{"formula": "Ru3Co5Si8", "sg": "Cm", "xc": "MACE-MPA-0 (machine-learned potential)", "volume [Å³/atom]": 12.5}
{"formula": "Zn2SSe", "sg": "P3m1", "case": "biaxial ε∥ = -1%, (0001) plane", "xc": "Stillinger-Weber (force field)", "volume [Å³/atom]": 21.1}
{"formula": "hafnium titanate (HfTiO4)", "sg": "P2_1/c", "xc": "PBE", "calculated smallest direct gap [eV]": 2.146}
{"formula": "Al3GaO6", "sg": "Cm", "case": "+1.5% biaxial strain in the (010) plane", "xc": "PET-OMAD-S (machine-learned potential)", "remark": "without LO-TO splitting", "highest zone-center phonon [cm-1]": 762}
{"formula": "Au2CdSiS4", "sg": "I-42m", "case": "under 4 GPa", "xc": "r2SCAN", "electron effective mass [m_e]": 0.13}
{"formula": "WTi3Si4", "sg": "Pm", "xc": "PET-OMat-S (machine-learned potential)", "formation energy [eV/atom]": -0.59}
{"formula": "TiSSe", "sg": "C2/m", "case": "using the HfSSe cell parameters", "xc": "rev-vdW-DF2", "calculated band gap [eV]": 0.16}
{"formula": "PtNi3GeSi3", "sg": "Pm", "case": "uniaxial [100] strain of +2%", "xc": "PBEsol", "longest distance from Ni to its first shell of neighbours [Å]": 2.823, "mean transverse strain [%]": -0.784}
{"formula": "Tm2CrPtGe2", "sg": "Pmmn", "xc": "PBE", "volume [Å³/atom]": 19.2}
{"formula": "In5P3As2", "sg": "R3m", "case": "+1% uniaxial strain along [0001]", "xc": "PBEsol", "volume [Å³/atom]": 26.7}
{"formula": "ZrGe3Si2N8", "sg": "C2", "xc": "PBEsol", "calculated band gap [eV]": 1.71}
{"formula": "TaNbC2", "sg": "P-6m2", "case": "under 20 GPa", "xc": "PET-OMAD-S (machine-learned potential)", "volume [Å³/atom]": 12.0}
{"formula": "GeC5", "sg": "P3m1", "case": "-1.2% biaxial strain in the (0001) plane", "xc": "PBEsol", "remark": "without LO-TO splitting", "highest zone-center phonon [cm-1]": 1246}
{"formula": "Co3NiSi4", "sg": "R3", "case": "+0.75% biaxial strain in the (0001) plane", "xc": "PBEsol", "strain normal to the (0001) plane [%]": -0.563}
{"formula": "CoSnO3", "sg": "R-3", "xc": "PBE", "remark": "not the ground state", "volume [Å³/atom]": 11.9}
{"formula": "Mg2GaAl3O8", "sg": "C2/m", "xc": "PBE", "electron effective mass [m_e]": 0.33}
{"formula": "SrMnPb2", "sg": "I4/mmm", "xc": "PBEsol", "remark": "not the ground state", "calculated band gap [eV]": 0.00}
{"formula": "HgAsNI2", "sg": "Amm2", "xc": "r2SCAN", "hole mass (harmonic mean over directions) [m_e]": 0.769}
{"formula": "ThCr2Si2-type BaPd2As2", "case": "biaxial ε∥ = +1.2%, (001) plane", "xc": "PET-MAD-S 1.6 (machine-learned potential)", "energy relative to the unstrained cell [meV/atom]": 2.181, "mean in-plane stress, positive in tension [GPa]": 1.364}
{"formula": "titanium orthosilicate (TiSiO4)", "sg": "I-4", "xc": "MACE-MPA-0+D3(BJ) (machine-learned potential)", "elastic constant C44 [GPa]": 3.75, "Poisson's ratio (Hill average)": 0.207, "longitudinal speed of sound in a polycrystal [km/s]": 3.638, "transverse speed of sound in a polycrystal [km/s]": 2.212, "elastic Debye temperature [K]": 278.6}
{"formula": "BeHgZn2S4", "sg": "P3m1", "xc": "PBE", "hole mass (harmonic mean over directions) [m_e]": 0.575, "shear modulus (Hill average) [GPa]": 29.01, "Young's modulus (Hill average) [GPa]": 75.90, "elastic constant C11 [GPa]": 97.02, "elastic constant C12 [GPa]": 46.67}
{"formula": "In2NAs", "sg": "R3m", "case": "+1.6% biaxial strain in the (0001) plane", "xc": "MACE-MPA-0 (machine-learned potential)", "volume [Å³/atom]": 22.8}
{"formula": "PtNiCu2Al4", "sg": "Pmm2", "case": "+2.25% shear strain between [001] and [010]", "xc": "PBE", "remark": "doubtful", "shear stress [GPa]": 0.483}
{"formula": "Hf2TaC3", "sg": "C2/m", "case": "C2/m order with 50% unlike pairs", "xc": "r2SCAN", "lattice constant a [Å]": 16.79, "lattice constant b [Å]": 3.234, "lattice constant c [Å]": 5.594, "density [g/cm³]": 13.31, "mean distance to the nearest neighbour [Å]": 2.266, "β of the conventional cell [°]": 109.4}
{"formula": "Ag2TaNbO6", "sg": "R-3", "case": "+2% [0001] uniaxial strain, lateral dimensions fixed", "xc": "HSE06@PBE", "calculated band gap [eV]": 3.40}
{"formula": "Hf2Zr2Se5Te3", "sg": "Pm", "case": "+2.4% biaxial strain in the (100) plane", "xc": "PBE+D3(BJ)", "longest distance from Zr to its first shell of neighbours [Å]": 2.926, "strain normal to the (100) plane [%]": -0.992}
{"formula": "NiSnBi2O8", "sg": "C2/m", "xc": "PBE", "formation energy [eV/atom]": -0.91}
{"formula": "Cu2NiSn", "sg": "Cmcm", "case": "biaxial ε∥ = -0.5%, (001) plane", "xc": "LDA", "density of states within about 0.2 eV of the Fermi level [states/eV per atom]": 0.414, "energy relative to the unstrained cell [meV/atom]": 0.535, "mean in-plane stress, positive in tension [GPa]": -1.163}
{"formula": "SnS2", "sg": "I-42d", "xc": "PBE", "volume [Å³/atom]": 30.9}
{"formula": "wolframite nickel tungstate", "case": "uniaxial [100] strain of +1%", "experiment": "unstrained NiWO4 (P2/c): ordered moment 2.25 μB (single crystal, for Ni, single-crystal neutron diffraction)", "xc": "BLYP", "remark": "not the ground state", "largest spin moment on one atom [μB]": 1.560}
{"formula": "Al3AsSb2", "sg": "Imm2", "xc": "r2SCAN", "transverse speed of sound in a polycrystal [km/s]": 2.972, "elastic Debye temperature [K]": 327.0}
{"formula": "Cd2SSe", "sg": "R-3m", "xc": "TPSS", "formation energy [eV/atom]": -0.52}